DFT results

| Formula | Symmetry | System | Theory | Remark | Result | measured |
|---|---|---|---|---|---|---|
| anticotunnite Rb2S | - | - | r2SCAN+rVV10 | - | net magnetic moment μ 0.00 μ_B/atom | - |
| Na2Tl2P2S6 | C2/m, monoclinic | - | r2SCAN+rVV10 | - | E_form -0.74 eV atom⁻¹ | - |
| Ca2ThP2Br2 | R-3m, rhombohedral | - | a calculation of masses (PBEsol's bands fitted to HSE06's, without spin-orbit coupling) | - | HSE06 Fermi surface complexity factor for electrons 7.5; electron density-of-states effective mass (HSE06) 2.51 m0; effective mass m* of electrons along the axis of smallest mass from the HSE06 hybrid functional 0.45 m0; effective mass m* of electrons along the axis of largest mass from the HSE06 hybrid functional 13.36 m0; smallest HSE06 direct gap between the first and second conduction bands near the band edge 1.66 eV; assured Fermi surface complexity factor for electrons from HSE06 7.5 | - |
| SmMnSbO | P4/nmm | element: Mn | PBEsol+U+V (U and V by linear response) | 4f moments left out | largest magnetic moment on any atom calculated with PBEsol+U+V 4.35 μB | - |
| YPt2Al2 | I4/mmm, tetragonal | - | DFT (PBEsol) | - | mass per unit volume 9.73 g/cc; density of states at the Fermi energy 0.53 per eV per atom | - |
| K3TlF4 | Pm-3m | - | DFT (r2SCAN) | - | theoretical smallest direct band-gap energy E_g,dir 4.50 eV | - |
| I-phase Cu2MoS4 | - | - | r2SCAN+D4 | - | net magnetic moment μ 0.00 μ_B/atom | - |
| DyZnSn | P63/mmc, hexagonal | - | DFT (PBEsol) | - | mean linear thermal expansion coefficient at 300 K (full QHA, PBEsol) 13.4 ×10⁻⁶ K⁻¹; degree of cancellation of the positive part of the thermal expansion by negative-γ phonon modes at 300 K with the PBEsol functional 0.0 % | - |
| ScRu2Si2 | Pbcm, orthorhombic | - | DFT (r2SCAN) | - | net magnetic moment μ 0.00 μ_B/atom | - |
| LiCuO | F-43m, cubic | - | DFT (r2SCAN) | - | E_form -0.88 eV atom⁻¹ | LiCuO (I4/mmm): formation enthalpy -391.9 kJ/mol, or -1.354 eV/atom (powder, 298 K, oxide melt drop solution calorimetry) |
| Rb6Cd8O11 | P21/c, monoclinic | temperature: 300 | DFT (r2SCAN) | - | relative weight of four-phonon processes in the scattering of heat-conducting phonons at 300 K (r2SCAN Boltzmann transport) 13 %; r2SCAN BTE mean free path Λ_50 at 50% thermal conductivity accumulation at 300 K 8.2 nm | - |
| matlockite-type PbBrF | - | - | r2SCAN+rVV10 | - | theoretical smallest direct band-gap energy E_g,dir 2.92 eV | - |